Calculated properties

B2 ScCu [Pm-3m, No. 221] | r²SCAN+rVV10 | atomic volume 16.8 A^3/atom [observed: volume = 17.26 Å³/atom (diffraction)]
K4MgS3 [C2/m] | DFT-HSE06 | atomic volume 29.3 A^3/atom
V2WO6 [P-31m, No. 162] | r²SCAN+U | atomic volume 10.3 A^3/atom [observed: V2WO6 (P42/mnm): volume = 10.55 Å³/atom (diffraction)]
ZnSnO2 [Pca21, No. 29] | DFT-HSE06 | atomic volume 16.6 A^3/atom